Computed values

When Cd5MgS4Se2 in #25 is calculated with SevenNet-0 (machine-learned potential), the shear modulus (Hill average) is 11.76 GPa, the Young's modulus (Hill average) is 32.53 GPa, the Poisson's ratio (Hill average) is 0.383, the longitudinal speed of sound in a polycrystal is 3.713 km/s, the transverse speed of sound in a polycrystal is 1.619 km/s and the elastic Debye temperature is 181.7 K. We ran HSE06 on Ti3Ga in Pm-3m and found that its volume is 16.1 Å³/atom. When Ti3Ga (P63/mmc) is measured, the volume is 16.54 Å³/atom (diffraction). When Cs2RbRhF6 in R-3 is calculated with HSE06 (remark: doubtful: it includes the strain energy of another functional's geometry), the energy of formation is -2.56 eV/atom. When 1T-TiSe2 in #164 (-1.2% [1-100] uniaxial strain) is calculated with r2SCAN+D3(BJ), the volume is 21.6 Å³/atom. When unstrained TiSe2 (P-3m1) is measured, the volume is 21.80 Å³/atom (diffraction). When chalcopyrite CdSnAs2 ((110) biaxial strain, ε = +1.6%) is calculated with PBEsol, the lowest optical phonon at the zone centre (negative if imaginary) is 42.68 cm⁻¹. We ran PBEsol on SnGe2Si6C in #8 and found that its volume is 19.6 Å³/atom. When RbI in P63/mmc is calculated with PET-OMAD-S (machine-learned potential), the bulk modulus is 11 GPa. In the lab, RbI (B1 (NaCl-type), Fm-3m) shows a bulk modulus of 11 GPa. When NaLi3Be2S4 in Cm is calculated with PET-OMAD-S (machine-learned potential), the volume is 15.5 Å³/atom. When Cs2CdZrO4 in #82 is calculated with LDA (remark: without LO-TO splitting), the top optical phonon is 752 cm-1. When CdB2GeO6 in #148 is calculated with HLE16, the mean electronic relative permittivity is 3.059, the long-wavelength refractive index (mean over directions) is 1.749 and the birefringence (extraordinary less ordinary index) is -0.140. When rutile-type ZrO2 in P42/mnm is calculated with PBEsol (remark: without LO-TO splitting), the top optical phonon is 769 cm-1. When ZrO2 (monoclinic, P21/c) is measured, the highest zone-centre phonon is 753 cm⁻¹ (powder, Raman spectroscopy). We ran r2SCAN on HfVSi2O7 in #5 (under 4.5 GPa pressure) and found that its volume is 11.3 Å³/atom. We ran vdW-DF2 on Au2AsPS8 in #5 and found that its theoretical band gap is 0.59 eV. When Zn5Cu3 in #123 is calculated with PET-OMAD-S (machine-learned potential) (remark: doubtful: it relaxed to a cell whose proportions differ from the given one's by over 8%), the shear modulus (Hill average) is 49.27 GPa, the Young's modulus (Hill average) is 129.1 GPa, the elastic constant C11 is 165.8 GPa, the elastic constant C12 is 83.65 GPa, the elastic constant C13 is 97.99 GPa and the elastic constant C33 is 130.4 GPa. When Cd2Zn2SeTe3 in #25 is calculated with TPSSh, the theoretical band gap is 1.46 eV. When BaSrPdPtH8 in Cm is calculated with LAK (remark: doubtful: it includes the strain energy of another functional's geometry), the energy of mixing from Ba2PdPtH8 and Sr2PdPtH8 in the C2/m structure is 2.411 meV/atom. We ran r2SCAN on Ca4N2ClI in R-3m (-1.2% biaxial strain in the (11-20) plane) and found that its volume is 20.5 Å³/atom. We ran r2SCAN on MgAg2GeSSe3 in #8 and found that its mean electron mass is 0.15 m_e. When Al6C3TeS2 in #5 is calculated with r2SCAN, the density is 3.295 g/cm³, the mean distance to the nearest neighbour is 2.102 Å, the lattice constant a is 11.73 Å, the lattice constant b is 4.955 Å, the lattice constant c is 7.285 Å and the β of the conventional cell is 111.9 °. When PtBiTe in #31 is calculated with vdW-DF-cx, the density of states within about 0.2 eV of the Fermi level is 0.518 states/eV per atom. We ran GAM on NaBiTe2 in R-3m and found that its theoretical smallest direct gap is 1.183 eV. When Ni5InTe in #123 is calculated with MACE-MPA-0 (machine-learned potential), the volume is 14.3 Å³/atom. We ran PBEsol on ZrVN2 in P-6 and found that its volume is 10.9 Å³/atom. We ran PBEsol on MgPbSeS in P1 (remark: doubtful: it relaxed to a cell whose proportions differ from the given one's by over 8%) and found that its lowest optical phonon at the zone centre (negative if imaginary) is 31.61 cm⁻¹, its mean electronic relative permittivity is 9.319 and its long-wavelength refractive index (mean over directions) is 3.053.